Crystal	Space group	Case	expt.	Method	Remark	Result
RuCo$_{2}$GeSi$_{2}$	Amm2, #38	ε_[001] = +1%, uniaxial	-	PBEsol	-	volume 11.7 Å³ per atom
Cs2MgGeS4	I-42m	-	-	PET-MAD-S 1.6 (machine-learned potential)	-	volume 29.0 Å³ per atom
CdGeMg$_{2}$O$_{4}$	Pmm2, #25	lattice fixed to that of CdSnMg$_{2}$O$_{4}$	-	r²SCAN+rVV10	-	mean distance to the nearest neighbour 2.026 Å; mean distance from the Ge site to its 4 nearest neighbours 2.092 Å
TiPtGe (titanium platinum germanide)	P4/nmm, #129	-	-	r2SCAN	-	density of states within about 0.4 eV of the Fermi level 0.320 states/eV per atom; energy relative to the F-43m order 366.4 meV/atom
CsNaZnS$_{2}$ (cesium sodium zinc sulfide)	C2/c, #15	ε_[100] = +3%, uniaxial	-	HSE06	-	calculated band gap 3.53 eV
FeCoPBr	Pmm2, #25	-	-	PET-OMat-S (machine-learned potential)	doubtful: it includes the strain energy of another functional's geometry	formation energy -0.08 eV per atom
Sn5HgSe6	C2/m	-	-	r2SCAN	-	volume 26.6 Å³ per atom
KIrTe2	P-3m1	-	-	Hartree-Fock+SOC	-	shear modulus (Hill average) 31.58 GPa; Young's modulus (Hill average) 77.01 GPa; elastic constant C11 119.7 GPa; elastic constant C12 26.76 GPa; elastic constant C13 17.95 GPa
In$_{2}$Ga$_{2}$P$_{3}$As	Pm, #6	-	-	r²SCAN+D3(BJ)	-	formation energy -0.37 eV per atom
TaIr3Al2	P4/mmm	-	-	HSEsol	-	calculated band gap 0.00 eV
Cu2HgSnTe4	Aem2	-	-	BEEF-vdW	-	formation energy -0.12 eV per atom
PdIn	P6/mmm	-	-	MACE-MPA-0 (machine-learned potential)	-	elastic Debye temperature 246.5 K
Hf$_{2}$O$_{3}$ (hafnium oxide)	C2/m, #12	-	-	PBEsol	-	formation energy -2.91 eV per atom
LaCuSb (lanthanum copper antimonide)	P6$_{3}$/mmc, #194	-	-	PBEsol	-	elastic constant C33 100.1 GPa; elastic constant C44 59.56 GPa; Poisson's ratio (Hill average) 0.243; longitudinal speed of sound in a polycrystal 4.322 km/s; transverse speed of sound in a polycrystal 2.518 km/s; elastic Debye temperature 289.2 K
intermetallic TiRh$_{6}$Au$_{2}$	Immm, #71	-	-	r2SCAN	-	volume 14.7 Å³ per atom
BeZnSi2P4	Fmm2	-	-	PBEsol	-	energy relative to the I-4 order 15.83 meV/atom
Ca2HfBiO6	R3	+3% uniaxial strain along [1-100], other dimensions held	-	WC	-	density of states within about 0.2 eV of the Fermi level 0.382 states/eV per atom
RbLa$_{2}$TlSe$_{4}$ (rubidium lanthanum thallium selenide)	P$\bar{6}$m2, #187	-	-	PET-OMAD-S (machine-learned potential)	-	bulk modulus 33 GPa
L10 FePd	P4/mmm, #123	-	ordered moment = 3.01 μB (for Fe, extrapolated from room temperature to 0 K, by neutron diffraction)	PBEsol	-	density of states within about 0.2 eV of the Fermi level 0.635 states/eV per atom; mean Fermi velocity 4.695 10⁵ m/s; spin polarisation near the Fermi level -57.67 %; largest spin moment on one atom 2.869 μB
Zr$_{3}$SSe$_{3}$Te$_{2}$	P3m1, #156	-	-	LDA+SOC	-	density of states within about 0.2 eV of the Fermi level 0.258 states/eV per atom
Sc$_{4}$SnSb$_{2}$Se	I$\bar{4}$2m, #121	-	-	PBEsol	-	formation energy -0.47 eV per atom
intermetallic Mn$_{4}$Co$_{8}$SnPb$_{3}$	Pm$\bar{3}$m, #221	ε_[001] = +0.8%, uniaxial	-	PBEsol	-	density of states within about 0.4 eV of the Fermi level 0.513 states/eV per atom; spin polarisation near the Fermi level 32.36 %; largest spin moment on one atom 3.309 μB; energy relative to the unstrained cell 0.334 meV/atom; uniaxial stress, positive in tension 1.022 GPa
Hf$_{2}$SnGeO$_{8}$	Pmmm, #47	-	-	vdW-DF-cx	-	calculated band gap 1.80 eV
LaB$_{2}$C	R$\bar{3}$m, #166	-	-	PBEsol	without LO-TO splitting	highest zone-center phonon 1360 cm⁻¹